Computed values

Ca2ScO3, (001) film, about 10 Å thick ({110} on the underlying cubic axes)
functional: vdW-DF-cx
DOS within ~0.2 eV of E$_F$: 0.329 states/eV per atom

Ti2W (I4/mmm), (110) surface, 13.5 Å film
functional: DFT-PBEsol
DOS within ~0.2 eV of E$_F$: 1.599 states/eV per atom

TiV5 (C2/m), (110) surface, 7.3 Å film
functional: hybrid DFT (HSE06)
DOS within ~0.2 eV of E$_F$: 0.695 states/eV per atom

orthorhombic Hf$_2$PdSi$_2$ (Immm, No. 71), (100) surface plane, 5.7 Å slab
functional: r2SCAN+SOC
DOS within ~0.2 eV of E$_F$: 0.597 states/eV per atom

tetragonal AlCrFe$_2$ (P4/mmm, No. 123)
functional: DFT-PBEsol
DOS within ~0.2 eV of E$_F$: 1.157 states/eV per atom
average Fermi velocity: 1.923 10⁵ m/s
maximum local spin moment: 0.000 μ_B

hexagonal AgGe$_2$La$_2$Pd (P-6m2, No. 187), (11-20) surface plane, 6.6 Å slab
functional: hybrid DFT (HSE06)
DOS within ~0.2 eV of E$_F$: 0.612 states/eV per atom

rhombohedral Ir$_4$Ru (R-3m, No. 166)
functional: hybrid DFT (HSE06)
DOS within ~0.2 eV of E$_F$: 0.699 states/eV per atom

Pd2AgCuIn (R3m), (11-20) surface, 4.3 Å film
functional: N12
DOS within ~0.2 eV of E$_F$: 0.652 states/eV per atom

NpRu2Si2 (I4/mmm)
functional: v2-sregTM
DOS within ~0.2 eV of E$_F$: 0.725 states/eV per atom
spin polarization ratio near the Fermi energy: 28.35 %
maximum local spin moment: 3.507 μ_B
lab value: ordered moment = 1.5 μB (for Np)

kotulskite (PdTe) (P6$_3$/mmc, No. 194), (10-10) surface plane, 3.6 Å slab
functional: r2SCAN+rVV10
DOS within ~0.2 eV of E$_F$: 0.591 states/eV per atom

rhombohedral BLa$_2$Pd$_6$ (R-3m, No. 166)
functional: HSEsol
DOS within ~0.2 eV of E$_F$: 0.215 states/eV per atom

BaPdInSn2 (I4mm)
functional: r2SCAN+SOC
DOS within ~0.2 eV of E$_F$: 0.357 states/eV per atom